First-principles data

* Ti5MoIr6 (Immm): r²SCAN bulk elastic modulus 257 GPa
* Ga₂Mg (P6₃/mmc, no. 194): r²SCAN bulk elastic modulus 61 GPa
* Zn2BrCl3 (Pmm2): r2SCAN+rVV10 bulk elastic modulus 21 GPa
* η-carbide Cr₃Nb₃C: r²SCAN bulk elastic modulus 250 GPa
* W₃Ti (P4/mmm, no. 123): r²SCAN bulk elastic modulus 261 GPa
* Sr6PdAu2 (Pnnm): r²SCAN bulk elastic modulus 22 GPa
* FeSrGe (P4/nmm, no. 129): r²SCAN bulk elastic modulus 49 GPa
* CuRu₂Y₃ (P4/mmm, no. 123): r²SCAN bulk elastic modulus 97 GPa
* Zn₃Au₂NiSc₃ (P6̄2m, no. 189): r²SCAN bulk elastic modulus 110 GPa
* Pd₇YSi₂ (I4/mmm, no. 139): r²SCAN bulk elastic modulus 158 GPa
* triclinic CaSi₂O₅: r²SCAN bulk elastic modulus 136 GPa; vs lab value: CaSi2O5 (titanite A2/a, C2/c): bulk modulus = 178.2 GPa (isothermal, A2/a phase stable above about 0.2 GPa, K' fixed at 4, high-pressure X-ray diffraction)
* AlZnCu₂Te₄ (I4̄2m, no. 121): r2SCAN+rVV10 bulk elastic modulus 58 GPa
* α-AgVO3 (C2/c): r²SCAN bulk elastic modulus 42 GPa
* Ba7AgSb2O2 (I4/mmm): r2SCAN+rVV10 bulk elastic modulus 37 GPa
* GaInBa₂O₅ (Cmc2₁, no. 36): r²SCAN bulk elastic modulus 81 GPa
* RuNiSi₂ (P2₁, no. 4): r²SCAN bulk elastic modulus 230 GPa
* Sr2Au6AlSi (R-3m): r²SCAN bulk elastic modulus 84 GPa
* TlLi (Pm3̄m, no. 221): r²SCAN bulk elastic modulus 32 GPa
* Sr2Ga5Ge3 (P-4m2): r²SCAN bulk elastic modulus 57 GPa
* W₃Ta₄Ti (Pmmm, no. 47): r²SCAN bulk elastic modulus 228 GPa
* Rh₃SmSi₂ (P6/mmm, no. 191): r²SCAN bulk elastic modulus 188 GPa
* Pd₂Ni₃Nb (Cmmm, no. 65): r²SCAN bulk elastic modulus 210 GPa
* LaGaO3 (P4/mbm): r²SCAN bulk elastic modulus 193 GPa; vs lab value: LaGaO3 (Pnma): bulk modulus = 165 GPa (second-order Birch-Murnaghan fit to published V-P data)
* SnSO₄ (P2₁/c, no. 14): r²SCAN bulk elastic modulus 16 GPa